Computed values

compound & space group & system & theory & remark & result & experiment \\
\hline
orthorhombic SiSe2 & Ibam & - & r²SCAN+rVV10 & - & calculated widest band gap in the vicinity of the Fermi level 2.029 eV; calculated E$_{gap}$ (HOMO-LUMO) 2.029 eV & SiSe2 (phase not stated): band gap = 2.4 eV \\
stannite CdCu$_2$GeSe$_4$ & - & Li incorporated on the Cd sublattice, substitution level 1/4 & r²SCAN-L & doubtful: it includes the strain energy of another functional's geometry & substitution energy E$_{sub}$ -0.88 eV & - \\
CsCl-type CsH & Pm-3m & (110) surface, 10.5 Å film & WC & doubtful: it includes the strain energy of another functional's geometry & γ$_{surf}$ 0.18 J/m² & - \\
RuV$_8$(101) surface & I4/mmm & slab thickness = 8.4 Å & r²SCAN+SOC & - & electron work function 3.86 eV & - \\
Y2Co2Ga & P4/mbm & neutral Co interstitial, 30-atom cell, from the pure elements & PET-OMat-S (machine-learned potential) & doubtful: it relaxed to a cell whose proportions differ from the given one's by over 8% & defect formation enthalpy ΔH$_f$ 0.94 eV & - \\
NbIr & P4/mmm & - & PBEsol & - & lattice constant a 2.840 angstrom; unit cell dimension c 3.858 angstrom & a = 2.85, c = 3.861 Å (diffraction) \\
Sr2Pb & Pnma & - & HSE06 & - & calculated direct gap E$_g$,dir 0.194 eV & - \\
CaPd$_{12}$ & P6/mmm & Ni incorporated on the Pd sublattice (10-fold site), substitution level 1/36 & GAM & doubtful: it includes the strain energy of another functional's geometry & substitution energy E$_{sub}$ -0.06 eV & - \\
BCCoLa & Cc & - & AM05 & doubtful: the average over energy may be far from the value at the Fermi level itself, and can even change the other way & DOS within ~0.4 eV of E$_F$ 0.634 states/eV per atom & - \\
K2OsBr6 & C2/m & (110) surface, 5.9 Å film & HSE06 & - & γ$_{surf}$ 0.05 J/m² & - \\
CuIr$_2$Sc$_3$(110) surface & P4/mmm & slab thickness = 4.4 Å & r²SCAN+D3(BJ)+SOC & doubtful: it includes the strain energy of another functional's geometry & γ$_{surf}$ 1.87 J/m² & - \\
Al$_3$As$_2$Ga$_3$Sb$_4$ & Pmm2 & C incorporated on the As sublattice, substitution level 1/8 & r²SCAN+D4 & doubtful & substitution energy E$_{sub}$ 2.44 eV & - \\
SnSe & I4/mmm & (110) surface, 6.0 Å film & r²SCAN & - & γ$_{surf}$ 0.12 J/m² & - \\
TaMoSe4 & Pmma & sheet, 1 layer & vdW-DF2 & - & electron work function 5.86 eV & - \\
GaGeMn(001) surface & I4/mmm & slab thickness = 5.7 Å & HSE06 & - & calculated band gap 0.00 eV & - \\
AgCuLa & C2/m & - & PET-OMAD-S (machine-learned potential) & without LO-TO splitting & maximum zone-center phonon frequency (no LO-TO splitting) 219 cm⁻¹ & - \\
HfPtSi & P21/m & - & HISS & - & DOS within ~0.4 eV of E$_F$ 0.165 states/eV per atom & - \\
Ba$_3$Cu$_2$O$_6$Sr & C2 & - & LDA & doubtful: it includes the strain energy of another functional's geometry & formation energy per atom -2.47 eV atom⁻¹ & - \\
Al$_{10}$Ga$_{13}$N$_{25}$Pb$_2$ & P1 & intermediate pair & PBEsol+D3 & doubtful: it includes the strain energy of another functional's geometry & pair binding energy (negative = bound) -0.200 eV & - \\
Ag$_2$BeSe$_4$Si & I$\bar{4}$ & Mn incorporated on the Ag sublattice (site 1 of 2), 25% Mn-doped & r²SCAN & - & total spin moment per cell 4.042 μ_B; maximum local spin moment 4.085 μ_B & - \\
Bi$_5$Sn$_2$Sr$_4$ & P2/m & - & MACE-MPA-0 (machine-learned potential) & - & average volume per atom 35.8 Å3/atom & - \\
Sr2Pd3ZnAl2Ga2 & I212121 & - & r²SCAN+SOC & doubtful: it includes the strain energy of another functional's geometry & mixing enthalpy with respect to P$\bar{4}$m2 Sr$_2$Pd$_3$ZnGa$_4$ and P$\bar{4}$m2 Sr$_2$Pd$_3$ZnAl$_4$ 0.897 meV per atom & - \\
Ba$_3$NiO$_6$Zn$_2$ & C2 & - & PBEsol+SOC & - & maximum local spin moment 1.418 μ_B; maximum absolute site-resolved orbital moment m$_{orb}$ 0.227 μ_B & - \\
H$_6$K$_2$O$_6$Sn & R$\bar{3}$ & Ba incorporated on the K sublattice, substitution level 1/8 & r²SCAN & - & lattice constant a 6.551 angstrom; mean dopant-site bond length (CN = 12) 2.851 angstrom; lattice volume change on a per-atom basis 2.352 % & - \\